## MnP-type FeAs, +1.6% biaxial strain in the (001) plane
DFT-LDA results
largest spin moment on one atom: 1.242 μB
observed: unstrained FeAs (MnP type, Pnma): ordered moment 0.5 μB (for Fe, double-helical spin order)

## ScAlO3 (space group R3c), +3% biaxial strain in the (0001) plane
GW (G0W0 from PBEsol) results
calculated smallest direct gap: 6.745 eV

## InGa<sub>3</sub>Sb<sub>4</sub> (space group R3m, rhombohedral)
PET-OMat-S (machine-learned potential) results
formation energy: -0.12 eV/atom

## HfZr<sub>2</sub>TiO<sub>8</sub> (space group C222, orthorhombic), -1% uniaxial strain along [100]
r2SCAN meta-GGA results
mean electron effective mass: 0.95 m_e

## WPCl (space group P-6m2, hexagonal)
revPBE results
density of states within about 0.2 eV of the Fermi level: 0.658 states/eV per atom

## Li<sub>2</sub>PdO<sub>2</sub> (space group Immm, orthorhombic), +1% biaxial strain in the (100) plane
DFT (PBE) results
static dielectric constant: 12.1

## TaNbW2C2N2 (space group Pmm2)
r2SCAN meta-GGA results
longest distance from Ta to its first shell of neighbours: 2.218 Å

## SrAl<sub>2</sub>SnO<sub>6</sub> (space group R32, rhombohedral)
rigid-ion Morse (force field) results
volume: 10.5 Å³/atom

## rutile HfO<sub>2</sub>, +2% biaxial strain in the (001) plane, other dimensions held
DFT (PBE) results
remark: without LO-TO splitting
highest zone-center phonon frequency: 730 cm-1
observed: unstrained HfO2 (P21/c): highest zone-centre phonon 773 cm⁻¹ (Raman scattering)

## SnSi<sub>3</sub> (space group P3m1, trigonal), on the lattice of GeSi3
DFT (PBE) results
bulk modulus: 113 GPa

## K<sub>5</sub>Cd<sub>2</sub>As<sub>3</sub> (space group I4/mmm, tetragonal)
PET-OMat-S (machine-learned potential) results
formation energy: -0.25 eV/atom

## Os<sub>3</sub>Ga (space group P6<sub>3</sub>/mmc, hexagonal)
DFT (PBE) results
formation energy: 0.37 eV/atom